α-Al2O3 in R-3c, P on O's site, charge +5, P relaxed off the site, like an interstitial beside a vacancy, no free-carrier scattering, averaged over directions by r2SCAN + T-matrix and Boltzmann transport (remark: this method missed its lab check on dopants that give free carriers; the defect's scattering is probably a little low) → phonon thermal conductivity at room temperature and a defect density of 1 × 10¹⁷ cm⁻³ 39.5 W/(m K), 300 K lattice thermal conductivity at a defect density of 1E18 cm-3 39.1 W/(m K), lattice heat conductivity for 1 × 10¹⁹ defects per cubic centimeter at room temperature 36.2 W/(m K), lattice thermal conductivity (LTC) with 1 × 10^20 defects/cm^3 at room temperature 23.8 W/(m K), lattice thermal conductivity (LTC) with 1 × 10^21 defects/cm^3 at room temperature 10.7 W/(m K)
ZnEt2 adsorbed on fluorinated bixbyite In2O3(111), with 3.4 bridging F per nm², associative (non-dissociative) adsorption at 0.56 nm⁻² by HSE06-D3//r2SCAN+rVV10 (remark: not checked against measurements; at best metastable, as a reacted form is lower in r2SCAN+rVV10; a bond of the surface opens) → E_ads (negative for stable adsorption) -1.28 eV
TaCp(CO)2 adsorbed on N-terminated ε-TaN(10-11) by r2SCAN+rVV10//rev-vdW-DF2 (remark: the same calculation in rev-vdW-DF2 missed its lab check) → formation energy relative to Ta(s), CH4(g), H2O(g) and H2(g) 5.72 eV
amorphous SiO2 film surface with an areal OH density of 4.1/nm², reaction triazole → C2H2N3* + H* (by N-H scission, opening one of the surface's Si-O bonds; triazole = 1,2,4-triazole), A = 1.45 nm², P = 10 Pa by transition-state theory on r2SCAN+rVV10 (remark: this method missed its lab check on sticking probabilities; one patch of a glass that a learned potential made; the slab has a lower form; with estimated vibrations) → log10 of the forward prefactor in s⁻¹ at 250 °C, with the adsorbed state as the initial state 11.4, log10 of the first-order rate constant for reaction of the adsorbed species, in s⁻¹, at 250 °C -3.4
β-trisilicon tetranitride, bismuth substitutional on silicon, defect charge of -1 by r2SCAN (remark: such values missed their lab check; the frozen core may make Si's shifts 10 to 20% too large) → mean Si 2p BE shift vs. defect-free bulk in the initial-state approximation (2 atoms 2.9 Å from the defect centre, lower-valued of 2 groups at this distance) -0.65 eV, silicon 2p initial-state chemical shift in binding energy, referenced to the perfect lattice and averaged over the 2 atoms in the higher-valued of 2 distinct sets lying 2.9 Å from the centre of the defect -0.52 eV, initial-state chemical shift of the Si 2p binding energy with respect to the defect-free host, averaged over 2 atoms located 3.0 Å from the center of the defect -0.59 eV, initial-state Si 2p core-level binding energy shift relative to the pristine crystal for an atom 3.7 Å from the defect center -1.47 eV, initial-state Si 2p core-level binding energy shift relative to the pristine crystal for an atom 3.8 Å from the defect center -1.50 eV
F_O in the TiN(111)/m-HfO2(001)/TiN(111) stack, 2.2 Å from the terminating plane of the electrode at interface 1, local bonding 2 Hf + 1 Ti, density per area 6.3×10¹³ cm⁻² by r2SCAN (remark: one site in one model) → number of electrons the electrode gains from the defect, from Bader analysis 0.19, d_min of the F atom (bond to Hf) 2.1 Å, Bader charge on F -0.84 e
B3 aluminium antimonide, nitrogen in an interstitial position by HSE06 (remark: a lower state may be missing; spin-orbit coupling matters here, and is left out; a charge may not be stable; this method missed its lab check) → (+/0) defect level above the top of the valence band 0.04 eV, (+/0) defect level below the bottom of the conduction band 1.72 eV
CH3N(CH2)CH2CH2N(CH3)CH3* on Si-terminated CoSi2(111) by rev-vdW-DF2 (remark: this method missed its lab check) → ΔE_form with CH4, NH3 and H2 gases as the energy reference 4.72 eV
AuCu3-type LaTl3 by RPBE → cell parameter a 4.976 Å; vs lab value: a = 4.806 Å (experimental value quoted from Gambino et al. 1968)
an isolated pair of neutral Rb and Sr atoms, lowest electronic state found, classical scattering by the repulsive part of the potential, by centre-of-mass energy by scalar-relativistic CCSD(T) (remark: not checked against measurements) → MTCS at 100 eV 5.40 Å², MTCS at 300 eV 3.14 Å², MTCS at 1000 eV 1.58 Å²
SiOBr⁻ + Cl dissociation channel of electron attachment to an isolated SiOClBr molecule by PBE0-D3(BJ)//ωB97X-D3(BJ) (remark: not checked against measurements) → thermochemical threshold at 0 K 1.07 eV
gas-phase reaction Ti(N(CH3)2)4 → Ti(N(CH3)2)3 + N(CH3)2 by a collision-limit estimate on r2SCAN-D4//PBE0-D3(BJ) with Lindemann falloff (remark: not checked against measurements) → log10 of an upper bound on the rate constant in s⁻¹ at 300 °C, in 100 Pa of N2 -9.7
CO on Al-terminated θ-CuAl2(001) by r2SCAN+rVV10//rev-vdW-DF2 (remark: the same calculation in rev-vdW-DF2 missed its lab check on binding energies) → Gibbs adsorption energy within the harmonic approximation at 200 °C and 10 Pa 0.43 eV, Gibbs adsorption energy within the harmonic approximation at 300 °C and 10 Pa 0.68 eV, Gibbs adsorption energy within the harmonic approximation at 400 °C and 10 Pa 0.93 eV
α-Ga2O3 in R-3c, P on Ga's site, charge +2, no free-carrier scattering, 1e20 defects/cm³, 300 K, relaxation-time approximation by PBEsol (partly with r2SCAN force constants) + T-matrix and Boltzmann transport (remark: the same calculation in r2SCAN missed its lab check on dopants that give free carriers; the defect's scattering is probably a little low) → frequency below which phonons contribute 50% of κL 2.4 THz, phonon mean free path at 50% cumulative thermal conductivity 66 nm
SiO2 (nitrided) on SiC (4H polytype, polar planes), Si atom (bonded to 1 N at 1.76 Å and 3 C at 1.87 to 1.91 Å; 0.7 Å into the 4H-SiC from the interface at the Si face (0001) of 4H-SiC) in a stack by HSE06 (remark: one small model of the interface) → IAO partial charge on Si in the ground state 1.16 e
pristine Co(0001), reaction [C4H7O]* + Ru(EtCp)2 → EtCp* + [C4H7O]Ru(EtCp)* (Ru(EtCp)2 = bis(ethylcyclopentadienyl)ruthenium) at a full inhibitor layer of butanal (bound by butanal → C4H7O* + ½ H2; 6.1 per nm²), A = 1.47 nm², P = 10 Pa by transition-state theory on rev-vdW-DF2//r2SCAN+rVV10 (remark: not checked against measurements; a structure isn't fully relaxed; a surface atom is drawn up, over an unknown barrier; from a constrained structure, not a true saddle; the final products' energy is unknown; with estimated vibrations) → log10 of the net turnover frequency in s⁻¹ at 150 °C, neglecting competing reactions -101.6, log10 of the net turnover frequency in s⁻¹ at 250 °C, neglecting competing reactions -82.4, log10 of the net turnover frequency in s⁻¹ at 350 °C, neglecting competing reactions -69.4
monoclinic hafnium(IV) oxide in No. 14, manganese substitutional on hafnium, overall spin moment 4 μB when the defect charge is +1, 3 μB when it is 0 by HISS (remark: the spin is unsure) → generalized coordinate change ΔQ, charge states +1/0 3.10 amu^½ Å, largest shift in atomic position between the relaxed +1 and 0 charge states 0.15 Å
interstitial H near the Si3N4/Si(001) interface, 1.0 Å on the Si side of interface 1, coordinated by 1 N at charge +1 and by 1 Si at charge -1 by HSE06 (remark: one site in one model) → total spin magnetisation in charge state 0 1 μB, nearest-neighbour distance of the H atom (H–Si), q = 0 1.498 Å, atomic charge of H in the intrinsic atomic orbital basis, charge state 0 -0.13 e, peak single-atom spin from Hirshfeld population analysis, on Si, in the 0 charge state 0.46 μB
AbA CbC configuration of the heterobilayer formed by H-MoSTe (bottom-up atomic sequence Te/Mo/S) over MoSe2, site order bottom to top, uppercase = anion, coherently strained layers by optB86b-vdW (remark: not checked against measurements; sensitive to the choice of valence shells) → E − E(AbA BaB) 37.37 meV per unit cell, van der Waals gap (distance between facing atomic planes) 3.520 Å
gaseous InH2F, name: fluorodihydridoindium by binary-encounter-Bethe (BEB) theory on Hartree-Fock orbitals with an ωB97M-V threshold (remark: not checked against measurements) → ⟨σ_ion v⟩ for Maxwellian electrons at kT_e = 2 eV 7e-17 m³/s, ⟨σ_ion v⟩ for Maxwellian electrons at kT_e = 3 eV 7.1e-16 m³/s, ⟨σ_ion v⟩ for Maxwellian electrons at kT_e = 5 eV 5.4e-15 m³/s, ⟨σ_ion v⟩ for Maxwellian electrons at kT_e = 10 eV 3.1e-14 m³/s
free-standing rock-salt (Fm-3m) MgO(110) slab with 10 cation layers, 2×2 slab model with a 50 Å² cross section, 5 H2O added to each of its two faces by one-shot HSE06 on r2SCAN+rVV10 orbitals and geometries (remark: not checked against measurements) → energy relative to the bulk rock salt (Fm-3m) phase and free H2O at 0 K -74.5 meV per cation
the gas-phase ion-pair formation e⁻ + CoMe2 → CoMe⁺ + CH3⁻ + e⁻ by r2SCAN-D4//ωB97X-D3(BJ) (remark: not checked against measurements) → thermochemical threshold at 0 K 9.67 eV
Ge DB backed by three O atoms near the Ge(001)/GeO2 interface, 3.7 Å into the amorphous GeO2 from interface 2, total charge 0, reaction: Ge• + HCl → Ge-Cl + H by HISS (remark: one path at one site in one model; the released atom ends up bonded, not free; an end point may not be fully relaxed; more than one step, with one saddle converged; not checked against measurements) → transition-state energy relative to the isolated neutral dangling bond and gas-phase HCl 1.34 eV
amorphous InGaZnO4 (cooled at 270 K/ps), In atom (with a share of the trapped electrons; neighbours O at 2.09, 2.13 and 2.36 Å; nearest metal In at 2.74 Å; 2.5 Å from the defect) at an O vacancy holding one H (charge -1; as H on metal; the missing O was bonded to 2 In and 2 Zn; nearest metals Zn at 1.9 Å, In at 2.0 Å, In at 2.5 Å, Zn at 2.8 Å and In at 3.5 Å) by r2SCAN (remark: a learned potential made the glass; metals trap two of the electrons, and in HSE06 such forms are almost never as stable as charge +1; includes a lasting rearrangement of the glass) → increase in s-electron count within the atomic sphere relative to the same atom without the defect 0.23